Simulation summary

At the PBEsol level, ordered LaAs₀.₅Sb₀.₅ [P4/mmm, tetragonal] shows a mean atomic volume of 31.1 Å^3/atom.

According to PBEsol, CdHgSeTe [R3m, rhombohedral] (remark: without LO-TO splitting) has a highest phonon wavenumber at q = 0 (without LO–TO splitting) of 175 cm^-1.

At the PBEsol level, InPt₂U₂ [P4/mbm, tetragonal] (remark: not the ground state) shows a total magnetic moment per atom of 0.68 Bohr magnetons per atom.

At the PET-MAD-S 1.6 (machine-learned potential) level, KRb₂NF₆ [Fm3̄m, cubic] shows a mean atomic volume of 15.8 Å^3/atom.

At the r²SCAN+SOC level, fcc iron (under uniaxial strain of -1% in the [110] direction) shows a DOS within ~0.2 eV of EF of 0.799 states/eV per atom, a max. atomic spin moment ms of 2.843 Bohr magnetons and a magnitude of the largest atomic orbital magnetic moment of 0.039 Bohr magnetons. Experimentally, unstrained Fe (fcc, Fm-3m) has an ordered moment of 0.7 μB (for Fe, metastable fcc phase).

According to MACE-MPA-0 (machine-learned potential), purple plague (AuAl₂) ((111) in-plane biaxial strain of -1%) has a mean atomic volume of 18.3 Å^3/atom. Experiment gives unstrained AuAl2 (Fm-3m) a volume of 18.00 Å³/atom (diffraction).

According to HSEsol, RhFe3 [Pmmn] (remark: doubtful: it relaxed to a cell whose proportions differ from the given one's by over 8%) has a theoretical energy band gap of 0.00 eV.

At the BEEF-vdW level, VNb₃ [Cmcm, orthorhombic] shows a mean atomic volume of 17.1 Å^3/atom.

At the rev-vdW-DF2 level, BaAs₂Cl₈ [C2/m, monoclinic] shows a theoretical smallest direct gap of 2.773 eV.

At the SevenNet-0 (machine-learned potential) level, Sc₂NaAsO₆ [R3, rhombohedral] shows a G_Hill of 59.37 GPa, a VRH Young's modulus of 153.5 GPa, an elastic modulus C11 of 231.8 GPa, an elastic modulus C12 of 111.0 GPa, an elastic modulus C13 of 64.77 GPa and an elastic modulus C33 of 184.9 GPa.

At the rVV10 level, MoTiSe₄ [Cm, monoclinic] shows a mean atomic volume of 21.7 Å^3/atom.

At the PET-OMAD-S (machine-learned potential) level, Pb₃Zn₄SiAs₈ [C2, monoclinic] shows a ΔEf of 0.00 eV atom⁻¹.

At the r²SCAN level, NiBa₂F₆ [I4/mmm, tetragonal] shows a mean atomic volume of 14.8 Å^3/atom.

According to LAK, B2 PdAl [Pm-3m] (-0.8% biaxial strain in the (001) plane) (remark: doubtful: the k-mesh, or the interpolation on it, may be too coarse) has a mean atomic volume of 14.7 Å^3/atom.

At the rev-vdW-DF2 level, gallium dibromide [C2/m, monoclinic] (under 3 GPa pressure) shows an electron band mass of 0.30 m_e.

At the MACE-MPA-0 (machine-learned potential) level, WTaCo3Ir [R3m] (remark: without LO-TO splitting) shows a highest phonon wavenumber at q = 0 (without LO–TO splitting) of 355 cm^-1.

According to rMS-RPBEl, Al₄AuNi₇ [Pm, monoclinic] has a theoretical energy band gap of 0.00 eV.

According to r²SCAN, Al5CoPd3Pt [Pmm2] has a DOS within ~0.2 eV of EF of 0.301 states/eV per atom, a spin polarization near the Fermi level of 1.12 % and a max. atomic spin moment ms of 1.008 Bohr magnetons.

At the PBEsol level, AgNaF₂ [Pmma, orthorhombic] shows a theoretical energy band gap of 0.37 eV.

At the PBEsol level, TaCo2 [Fd-3m] shows a volumetric mass density of 13.57 g/cm³, a ⟨dNN⟩ of 2.482 angstrom, a lattice constant a of 6.639 angstrom and an average distance from the Co site to its 6 nearest neighbors of 2.347 angstrom. When it is measured, a = 6.72 Å (MgCu2 type (C15)). When TaCo2 (α, MgZn2 type, P63/mmc) is measured, the density is 12.73 g/cm³ (X-ray density, X-ray diffraction).

According to vdW-DF-cx, titanite-type CaGe₂O₅ [C2/c, monoclinic] (remark: doubtful: it includes the strain energy of another functional's geometry) has a ΔEf of -2.29 eV atom⁻¹.

According to HSE06, CdGa3 [Cmmm] has a DOS within ~0.2 eV of EF of 0.270 states/eV per atom.

According to r²SCAN, 2H-BaNiO3 [P63/mmc] (+2% biaxial strain in the (11-20) plane, other dimensions held) has a hole effective mass mh* harmonically averaged over directions of 2.195 m_e, an energy relative to the unstrained structure of 7.367 meV atom⁻¹ and an avg. in-plane stress (+ = tension) of 4.686 GPa.

According to r²SCAN, CrNb₁₀ [C2/m, monoclinic] has an average distance from the Cr site to its 8 nearest neighbors of 2.767 angstrom.